Computed values

Calculations on Be_B in InB2N3 (space group P6_3/mcm, no. 193) (1 in 12) with DFT (LDA) yield a computed largest spacing between adjacent energy levels near the Fermi level of 2.196 eV and a computed energy of the lowest unoccupied state relative to the highest occupied state of 0.000 eV. In experiments on MoSe2 (P63/mmc), the band gap is 1.09 eV (indirect, bulk). With DFT (LDA), we obtain for 2H-MoSe2 a computed largest spacing between adjacent energy levels near the Fermi level of 0.693 eV and a computed energy of the lowest unoccupied state relative to the highest occupied state of 0.693 eV. Experimentally, PbSe0.5Te0.5 (alloy, Fm-3m) has a band gap of 0.3 eV (300 K, optical gap). Calculations on Pb2SeTe (space group P1, no. 1) with WC yield a computed largest spacing between adjacent energy levels near the Fermi level of 0.473 eV and a computed energy of the lowest unoccupied state relative to the highest occupied state of 0.473 eV. Calculations on B6P5N (space group Cm, no. 8) with TPSS yield a computed largest spacing between adjacent energy levels near the Fermi level of 1.383 eV and a computed energy of the lowest unoccupied state relative to the highest occupied state of 1.383 eV. With DFT (LDA), we obtain for Ge3Si3N8 (space group R3) a computed largest spacing between adjacent energy levels near the Fermi level of 3.216 eV and a computed energy of the lowest unoccupied state relative to the highest occupied state of 3.216 eV. As measured, Al0.25Ga0.75N (alloy) has an optical gap of 4.2 eV (film, nanostructure, 10 K, approximate absorption edge, waveguide layer in GaN quantum dot heterostructure, photoluminescence excitation). Calculations on C_N (site 4 of 4) in AlGa3N4 (space group P3m1, no. 156) (1 in 16) with PBE+D3(BJ) yield a computed largest spacing between adjacent energy levels near the Fermi level of 2.068 eV and a computed energy of the lowest unoccupied state relative to the highest occupied state of 0.000 eV. Calculations on GeSi3O8 (space group C2, no. 5) with PBE0@PBE yield a computed largest spacing between adjacent energy levels near the Fermi level of 7.506 eV and a computed energy of the lowest unoccupied state relative to the highest occupied state of 7.506 eV. With DFT-HSE06, we obtain for ScInN2 (space group P2/m, no. 10) a computed largest spacing between adjacent energy levels near the Fermi level of 2.693 eV and a computed energy of the lowest unoccupied state relative to the highest occupied state of 2.693 eV. With DFT-HSE06, we obtain for neutral V_Mg (site 2 of 3) in Mg3Al2O6 (space group R3m, no. 160) (44-atom cell) a computed largest spacing between adjacent energy levels near the Fermi level of 3.153 eV, a computed energy of the lowest unoccupied state relative to the highest occupied state of 0.967 eV, a total magnetic moment per cell of 2 μB and a largest atomic spin magnetic moment of 0.539 μB. Measurements on undoped ZrTiO4 (alloy, Pbcn) find a band gap of 3.65 eV (diffuse reflectance at room temperature). With DFT-HSE06, we obtain for neutral Ti_Zr in ZrTiO4 (space group I-4m2, no. 119) (30-atom cell) a computed largest spacing between adjacent energy levels near the Fermi level of 3.775 eV and a computed energy of the lowest unoccupied state relative to the highest occupied state of 3.775 eV. Calculations on In8TeSSe6 (space group Cm, no. 8) with r²SCAN+D3(BJ) yield a computed largest spacing between adjacent energy levels near the Fermi level of 0.833 eV and a computed energy of the lowest unoccupied state relative to the highest occupied state of 0.833 eV. With WC, we obtain for P substituting for S (site 4 of 5) in a sheet of W2MoS5Se (1 in 15) (remark: doubtful: the moment doesn't fit the electron count, so bands are partly filled on this k-mesh) a computed largest spacing between adjacent energy levels near the Fermi level of 1.438 eV and a computed energy of the lowest unoccupied state relative to the highest occupied state of 0.000 eV. Calculations on CaCr2O4 (space group I4_1/amd, no. 141) with DFT-PBEsol yield a computed largest spacing between adjacent energy levels near the Fermi level of 0.831 eV and a computed energy of the lowest unoccupied state relative to the highest occupied state of 0.831 eV. Experiment gives Al0.5In0.5N (alloy, wurtzite, P63mc) an optical gap of 2.56 eV (film, sputtered on sapphire, degenerate n-type 10^20-10^21 cm-3, Burstein-Moss shifted). With DFT-r2SCAN, we obtain for Sn substituting for In (site 3 of 3) in InAlN2 (space group P3m1) (1 in 9) a computed largest spacing between adjacent energy levels near the Fermi level of 0.532 eV and a computed energy of the lowest unoccupied state relative to the highest occupied state of 0.000 eV. Measurements on unstrained CuAl0.5Ga0.5O2 (alloy, R-3m) find a band gap of 2.84 eV (optical absorption). With DFT-HSE06, we obtain for Cu2GaAlO4 (space group P-3m1, no. 164) (under -1.2% of biaxial strain in the (0001) plane) a computed largest spacing between adjacent energy levels near the Fermi level of 3.012 eV and a computed energy of the lowest unoccupied state relative to the highest occupied state of 3.012 eV. Calculations on neutral V_O (site 4 of 4) in BaPbZr2O6 (space group Amm2, no. 38) (30-atom cell) with DFT-PBEsol yield a computed largest spacing between adjacent energy levels near the Fermi level of 1.570 eV and a computed energy of the lowest unoccupied state relative to the highest occupied state of 1.482 eV. With DFT-PBE, we obtain for KS (space group P-62m) a computed largest spacing between adjacent energy levels near the Fermi level of 1.482 eV and a computed energy of the lowest unoccupied state relative to the highest occupied state of 1.482 eV. Experiment gives Si0.5Ge0.5 (alloy, amorphous) an optical gap of 1.43 eV (film, hydrogenated a-Si,Ge:H, about 50 at.% Ge, magnetron sputtered, Tauc plot). Calculations on SiGe (space group P21) with DFT-HSE06 yield a computed largest spacing between adjacent energy levels near the Fermi level of 1.103 eV and a computed energy of the lowest unoccupied state relative to the highest occupied state of 1.103 eV. Calculations on neutral Si_Sn (site 2 of 3) in Sn3GeSi2N8 (space group Pm, no. 6) (28-atom cell) with DFT-PBEsol yield a computed largest spacing between adjacent energy levels near the Fermi level of 1.414 eV and a computed energy of the lowest unoccupied state relative to the highest occupied state of 1.414 eV. Calculations on neutral V_Se (site 1 of 2) in In4TeSe2S (space group P3m1, no. 156) (32-atom cell) with HSE06@PBE yield a computed largest spacing between adjacent energy levels near the Fermi level of 0.704 eV and a computed energy of the lowest unoccupied state relative to the highest occupied state of 0.704 eV. Calculations on Cl_Se (site 2 of 5) in Cd6SSe5 (space group Cm, no. 8) (20% Cl) with optB88-vdW yield a computed largest spacing between adjacent energy levels near the Fermi level of 0.350 eV and a computed energy of the lowest unoccupied state relative to the highest occupied state of 0.000 eV. With PBE+D3, we obtain for a neutral In-on-Ga antisite (site 2 of 2) in InGa2Al3P6 (space group Cm) (36-atom cell) a computed largest spacing between adjacent energy levels near the Fermi level of 1.471 eV and a computed energy of the lowest unoccupied state relative to the highest occupied state of 1.471 eV. Calculations on neutral V_S (next to 1 Hf and 2 Zr) in a sheet of HfZr2S6 (27-atom cell) with DFT-r2SCAN yield a computed largest spacing between adjacent energy levels near the Fermi level of 1.722 eV and a computed energy of the lowest unoccupied state relative to the highest occupied state of 0.000 eV. With PBE+D3(BJ), we obtain for Rb3AuO2 (space group R-3c) a computed largest spacing between adjacent energy levels near the Fermi level of 1.933 eV and a computed energy of the lowest unoccupied state relative to the highest occupied state of 1.933 eV. Measurements on undoped InP (zinc blende, F-43m) find a band gap of 1.34 eV (300 K). With PBEsol+D3(BJ), we obtain for neutral V_P in zinc-blende InP (space group F-43m, no. 216) (32-atom cell) a computed largest spacing between adjacent energy levels near the Fermi level of 0.815 eV and a computed energy of the lowest unoccupied state relative to the highest occupied state of 0.000 eV. Measurements on ZnGeN2 (Pna21) find a band gap of 3.2 eV (powder, diffuse reflectance at room temperature). Calculations on ZnGeN2 (space group P3m1, no. 156) with PBE0 yield a computed largest spacing between adjacent energy levels near the Fermi level of 1.265 eV and a computed energy of the lowest unoccupied state relative to the highest occupied state of 1.265 eV. With DFT-r2SCAN, we obtain for MgCd4ZnS6 (space group P3m1) a computed largest spacing between adjacent energy levels near the Fermi level of 1.829 eV and a computed energy of the lowest unoccupied state relative to the highest occupied state of 1.829 eV. In the lab, undoped K2As2SnS6 (P-3) shows a band gap of 1.89 eV (powder, diffuse reflectance). Calculations on neutral V_K in K2As2SnS6 (space group P-3, no. 147) (33-atom cell) with DFT (LDA) yield a computed largest spacing between adjacent energy levels near the Fermi level of 1.009 eV and a computed energy of the lowest unoccupied state relative to the highest occupied state of 0.000 eV. When undoped AgGaS2 (chalcopyrite, I-42d) is measured, the band gap is 2.6 eV (direct, approximate). With PBE+D3(BJ), we obtain for Mg_Ag in tetragonal AgGaS2 (1 in 8) a computed largest spacing between adjacent energy levels near the Fermi level of 1.021 eV and a computed energy of the lowest unoccupied state relative to the highest occupied state of 0.000 eV. Measurements on undoped WS2 (2H, P63/mmc) find a band gap of 1.35 eV (single crystal, 300 K, indirect, optical absorption). Calculations on Cr_W in tungstenite (WS2) (space group P6_3/mmc, no. 194) (12.5% Cr) with rev-vdW-DF2 (remark: doubtful) yield a computed largest spacing between adjacent energy levels near the Fermi level of 0.673 eV and a computed energy of the lowest unoccupied state relative to the highest occupied state of 0.673 eV. Calculations on Ga_Ge (next to 1 S and 2 Se) in SnGe3SSe3 (space group Pm, no. 6) (1 in 12) with r²SCANh yield a computed largest spacing between adjacent energy levels near the Fermi level of 0.852 eV, a computed energy of the lowest unoccupied state relative to the highest occupied state of 0.852 eV, a total magnetic moment per cell of 1 μB and a largest atomic spin magnetic moment of 0.195 μB. With DFT-HSE06, we obtain for a neutral S vacancy in a sheet of ZrS2 (under -0.75% of biaxial strain in its plane, 36-atom cell) a computed largest spacing between adjacent energy levels near the Fermi level of 1.791 eV, a total magnetic moment per cell of 0.000 μB and a largest atomic spin magnetic moment of 0.000 μB.